{"formula": "O6PbTi2", "sg": "P-31m, no. 162", "xc": "HSE06 hybrid DFT", "computed least direct gap [eV]": 2.84}
{"formula": "AsFMnSr", "sg": "P4/nmm, no. 129", "xc": "HSE06 hybrid DFT", "computed least direct gap [eV]": 1.88}
{"formula": "C2O6Ti", "sg": "P2_1/c, no. 14", "xc": "HSE06 hybrid DFT", "computed least direct gap [eV]": 3.47, "density [g/cm³]": 2.50, "energy above competing phases [meV/atom]": 38}
{"formula": "O4TiV2", "sg": "Imma, no. 74", "xc": "r²SCAN+U", "computed least direct gap [eV]": 0.86}
{"formula": "Na2Se2", "sg": "P6_3/mmc, no. 194", "xc": "HSE06 hybrid DFT", "computed least direct gap [eV]": 1.42}
{"formula": "ordered GeTe0.5Se0.5", "sg": "R3m, no. 160", "xc": "HSE06 hybrid DFT", "computed least direct gap [eV]": 0.90}
{"formula": "AlK2NaP2", "sg": "Ibam, no. 72", "xc": "HSE06 hybrid DFT", "computed least direct gap [eV]": 2.64}
{"formula": "lithium niobite (LiNbO2)", "xc": "HSE06 hybrid DFT", "computed least direct gap [eV]": 2.44, "density [g/cm³]": 5.81, "energy above competing phases [meV/atom]": -118}
{"formula": "GaAlO3", "sg": "Pna21", "expt.": "GaAlO3 (alloy, R-3c): band gap 6.45 eV (film, XPS energy-loss onset)", "xc": "HSE06 hybrid DFT", "computed least direct gap [eV]": 5.45}
{"formula": "Ta2S9", "sg": "P-1", "xc": "HSE06 hybrid DFT", "computed least direct gap [eV]": 1.75}
{"formula": "CrO6Ta2", "sg": "P2_1/c, no. 14", "xc": "r²SCAN+U", "computed least direct gap [eV]": 0.65, "computed band gap with spin-orbit coupling [eV]": 0.38}
{"formula": "NiO3Ta", "sg": "P-1, no. 2", "xc": "r²SCAN+U", "computed least direct gap [eV]": 1.12}
{"formula": "ilmenite-type CaO3Sn", "xc": "HSE06 hybrid DFT", "computed least direct gap [eV]": 5.08}
{"formula": "LiMoO4Rb", "sg": "Cc, no. 9", "xc": "HSE06 hybrid DFT", "computed least direct gap [eV]": 6.17}
{"formula": "BaN8Si6", "sg": "Imm2, no. 44", "xc": "HSE06 hybrid DFT", "computed least direct gap [eV]": 4.93}
{"formula": "C2CuN3", "sg": "Cmcm, no. 63", "xc": "HSE06 hybrid DFT", "computed least direct gap [eV]": 3.79}
{"formula": "ordered AgTe0.5S1.5", "sg": "Cc, no. 9", "xc": "HSE06 hybrid DFT", "computed least direct gap [eV]": 2.27}
{"formula": "weberite-type O7TaY3", "sg": "C222_1, no. 20", "xc": "HSE06 hybrid DFT", "computed least direct gap [eV]": 5.43, "computed band gap with spin-orbit coupling [eV]": 5.13}
{"formula": "AuCrS2", "sg": "R-3m, no. 166", "xc": "HSE06 hybrid DFT", "computed least direct gap [eV]": 2.64}
{"formula": "K2GeSe3", "sg": "P-1", "xc": "HSE06 hybrid DFT", "computed least direct gap [eV]": 2.80, "computed band gap with spin-orbit coupling [eV]": 2.67}
{"formula": "ClH2LuO2", "sg": "P2_1/m, no. 11", "xc": "HSE06 hybrid DFT", "computed least direct gap [eV]": 6.36}
{"formula": "ZrSiO4", "sg": "I41/amd", "expt.": "density 4.7 g/cm³ (zircon, 298 K)", "xc": "HSE06 hybrid DFT", "computed least direct gap [eV]": 6.77, "density [g/cm³]": 4.66, "energy above competing phases [meV/atom]": -20}
{"formula": "antifluorite Rb2S", "sg": "Fm-3m", "expt.": "density 2912 kg/m³ (298 K)", "xc": "HSEsol", "computed least direct gap [eV]": 3.37, "density [g/cm³]": 2.99, "energy above competing phases [meV/atom]": -373}
{"formula": "CrO6SrTe", "sg": "P312, no. 149", "xc": "HSE06 hybrid DFT", "computed least direct gap [eV]": 2.92}
{"formula": "Cu5Li7Mn12O32", "sg": "P1, no. 1", "xc": "r²SCAN+U", "computed least direct gap [eV]": 0.46}
{"formula": "CdInPS", "sg": "Pmn21", "xc": "r2SCAN meta-GGA", "computed least direct gap [eV]": 1.13}
{"formula": "SrSmCoO4", "sg": "I4mm", "xc": "HSE06 hybrid DFT", "remark": "4f levels left out", "computed least direct gap [eV]": 3.08}
{"formula": "Pb2SSb2Te4", "sg": "P-3m1, no. 164", "xc": "HSE06+D3", "computed least direct gap [eV]": 0.41, "density [g/cm³]": 7.47, "energy above competing phases [meV/atom]": 15}
{"formula": "As3Be2PSn2", "sg": "C2, no. 5", "xc": "r²SCANh", "computed least direct gap [eV]": 1.66, "computed band gap with spin-orbit coupling [eV]": 1.37, "density [g/cm³]": 4.94, "energy above competing phases [meV/atom]": 4}
{"formula": "Cs2Se3", "sg": "Cmc21", "xc": "HSE06 hybrid DFT", "computed least direct gap [eV]": 1.73}
{"formula": "CsKTiO3", "sg": "C2/c", "xc": "HSE06 hybrid DFT", "computed least direct gap [eV]": 5.47}
{"formula": "MgN2Zr", "sg": "I4_1/amd, no. 141", "xc": "HSE06 hybrid DFT", "computed least direct gap [eV]": 1.61, "density [g/cm³]": 5.26, "energy above competing phases [meV/atom]": -105}